{"formula": "WZrSb2O2", "sg": "Cm, monoclinic", "xc": "PBE", "mean density of states in a window of roughly ±0.4 eV centred on EF [states/eV per atom]": 0.489}
{"formula": "ordered W0.75Mo0.25O3", "sg": "I4mm, tetragonal", "case": "-3% (001) biaxial strain", "xc": "PBEsol", "ε⊥ (normal to the (001) plane) [%]": 3.741}
{"formula": "alpha-Zr", "sg": "P63/mmc", "case": "+3% biaxial strain in the (10-10) plane, other dimensions held", "xc": "PET-OMat-S (machine-learned potential)", "lowest zone-centre optic mode frequency (negative when imaginary) [cm⁻¹]": 59.07}
{"formula": "Ge2Si5C5", "sg": "Cm, monoclinic", "case": "at 16 GPa", "xc": "MS2", "remark": "doubtful: the cells may differ in a second way, such as a distortion that only some of them made, so their differences needn't come from the stated change", "mean density of states in a window of roughly ±0.4 eV centred on EF [states/eV per atom]": 0.237}
{"formula": "ordered Hf0.25Ti0.75O2", "sg": "P2/m, monoclinic", "case": "-1.5% (100) biaxial strain", "xc": "HSE06", "calculated direct gap Eg,dir [eV]": 3.760}
{"formula": "AlW2Ti2C3", "sg": "P3m1, trigonal", "case": "+1% (0001) biaxial strain", "xc": "r2SCAN", "ε⊥ (normal to the (0001) plane) [%]": -0.664}
{"formula": "SnTiBa2O6", "sg": "Pmm2, orthorhombic", "xc": "PBE", "cell parameter a [Å]": 4.101, "lattice parameter b [Å]": 8.153, "c [Å]": 4.179, "calculated density [g/cm3]": 6.383, "avg. NN distance rNN [Å]": 2.153}
{"formula": "chalcopyrite AlCuS2", "xc": "PET-OMAD-S+D3(BJ) (machine-learned potential)", "volume [Å³/atom]": 17.5, "experiment": "volume 18.57 Å³/atom (diffraction)"}
{"formula": "Ni2PtCoSi4", "sg": "Pm, monoclinic", "case": "uniaxial strain ε = +2% along [001]", "xc": "WC", "calculated band-gap energy [eV]": 0.00}
{"formula": "ordered Ga0.5Al0.5Sb", "sg": "P3m1, trigonal", "case": "uniaxial strain ε = +1% along [1-100]", "xc": "PET-OMat-S+D3(BJ) (machine-learned potential)", "remark": "without LO-TO splitting", "highest-frequency Γ mode without LO–TO splitting [cm⁻¹]": 317}
{"formula": "Cu4NbTi", "sg": "F-43m, cubic", "case": "+2% (001) biaxial strain", "xc": "PW91", "mean density of states in a window of roughly ±0.2 eV centred on EF [states/eV per atom]": 1.597}
{"formula": "KBO2", "sg": "Fd-3m, cubic", "xc": "PET-OMat-S (machine-learned potential)", "lowest zone-centre optic mode frequency (negative when imaginary) [cm⁻¹]": -132.8}
{"formula": "SnO2", "sg": "P42/nmc", "xc": "revPBE", "volume [Å³/atom]": 12.1, "experiment": "SnO2 (P42/mnm): volume 11.92 Å³/atom (diffraction)"}
{"formula": "Co3Ni2Ru", "sg": "P-3m1", "xc": "SevenNet-l3i5 (machine-learned potential)", "E_form [eV/atom]": 0.03}
{"formula": "Al2Ni5Pt", "sg": "R-3m, rhombohedral", "case": "at 6 GPa", "xc": "PBE", "cell parameter a [Å]": 4.040, "c [Å]": 19.96, "calculated density [g/cm3]": 9.579, "avg. NN distance rNN [Å]": 2.414, "minimum first-shell coordination distance d_min of Ni [Å]": 2.355, "maximum distance from Ni to its first-shell neighbors [Å]": 3.036}
{"formula": "AlCu6Ge", "sg": "Pmm2, orthorhombic", "case": "+1% (100) biaxial strain", "xc": "PBE+D3", "mean density of states in a window of roughly ±0.2 eV centred on EF [states/eV per atom]": 0.272}
{"formula": "Ni7PdSi8", "sg": "Cm, monoclinic", "xc": "r2SCAN", "volume [Å³/atom]": 12.3}
{"formula": "ordered Mg0.25Zn0.75O", "sg": "Cc, monoclinic", "case": "-3% (001) biaxial strain", "xc": "GLLB-SC", "calculated band-gap energy [eV]": 3.22, "experiment": "Mg0.25Zn0.75O (alloy, wurtzite, P63mc): band gap 3.8 eV (film, 300 K, optical absorption)"}
{"formula": "Na3LiS4", "sg": "P3m1", "case": "+2% biaxial strain in the (0001) plane", "xc": "PBEsol+D3(BJ)", "E_strained − E_unstrained [meV atom⁻¹]": 4.160, "average in-plane stress (σxx + σyy)/2 (tensile > 0) [GPa]": 1.607}
{"formula": "MnS", "sg": "I-4m2, tetragonal", "case": "-1.5% (001) biaxial strain", "xc": "PBE", "max. atomic spin moment ms [μB]": 3.999, "E_strained − E_unstrained [meV atom⁻¹]": 1.769, "average in-plane stress (σxx + σyy)/2 (tensile > 0) [GPa]": -0.877, "experiment": "unstrained MnS (α, Fm-3m): ordered moment 5 μB (for Mn, low temperature, neutron diffraction)"}
{"formula": "PbInTe", "sg": "R-3m, rhombohedral", "case": "at 1.5 GPa", "xc": "LDA", "volume [Å³/atom]": 33.9}
{"formula": "ordered Cd0.75Zn0.25Se0.25Te0.75", "sg": "R3m, rhombohedral", "case": "at 0.5 GPa", "xc": "LDA", "calculated band-gap energy [eV]": 0.18}
{"formula": "CaZnCo2Al8", "sg": "Cmmm", "xc": "PBE", "E_form [eV/atom]": -0.35}
{"formula": "In2NAs", "sg": "Pmn21", "case": "+1.2% biaxial strain in the (001) plane", "xc": "PW91", "volume [Å³/atom]": 22.1}